NbS (Fm-3m) by rSCAN (remark: doubtful: it includes the strain energy of another functional's geometry) => relative energy E$_{rel}$ vs. the NiAs-type polymorph 483.3 meV/atom
C4H6N4O3S2 (P-1), at 4 GPa by HSE06+D3(BJ) (remark: doubtful: the cell isn't fully relaxed) => electron effective mass m* 2.18 m₀
Pb5ZnSe6 (C2/m) by HSE06 hybrid DFT => calculated minimum vertical band gap 1.404 eV
ZnSiP2 (Pna21), -0.75% uniaxial strain along [100] by DFT (PBEsol) => volume per atom 18.7 Å³/atom
Sn$_{2}$Ge (Fm$\bar{3}$m, No. 225) by vdW-DF-cx => volume per atom 28.1 Å³/atom
CrRhNi$_{2}$ (F222, No. 22), (001) biaxial strain, ε = -2.4% by PBEsol+DMFT => calculated E$_{gap}$ 0.00 eV
Zn$_{2}$TiO$_{4}$ (P4$_{3}$22, No. 95), (001) biaxial strain, ε = +1.5% by r2SCAN meta-GGA => electron effective mass m* 1.66 m₀
ordered GaP$_{0.8}$As$_{0.2}$ (R$\bar{3}$m, No. 166) by HSE06 hybrid DFT => calculated E$_{gap}$ 0.00 eV [expt.: GaP0.8As0.2 (alloy, F-43m): band gap = 2.2 eV (300 K)]
H4MnAs3NS6 (R3), +2.25% biaxial strain in the (0001) plane by DFT (PBEsol) => calculated E$_{gap}$ 0.94 eV [expt.: unstrained H4MnAs3NS6 (R3): band gap = 2.08 eV (optical absorption edge)]
Ga2Al4P3As3 (P3m1) by r2SCANh => volume per atom 21.5 Å³/atom
HfZr$_{3}$S$_{3}$Se$_{5}$ (Cm, No. 8), at a pressure of 4 GPa by rev-vdW-DF2 => volume per atom 22.0 Å³/atom
PbGeSi4N8 (Pm) by MACE-MPA-0 (machine-learned potential) => volume per atom 12.0 Å³/atom